DFT results

magnesium hafnate (MgHfO3) [Cmcm] was studied in DFT (r2SCAN), where its distance to the next valence band equals 0.22 eV.
dititanium nitride (Ti2N) [P-31m] was studied in DFT (r2SCAN), where its volume equals 12 Å³/atom. Experiment gives Ti2N (I41/amd) a volume of 12.58 Å³/atom (diffraction).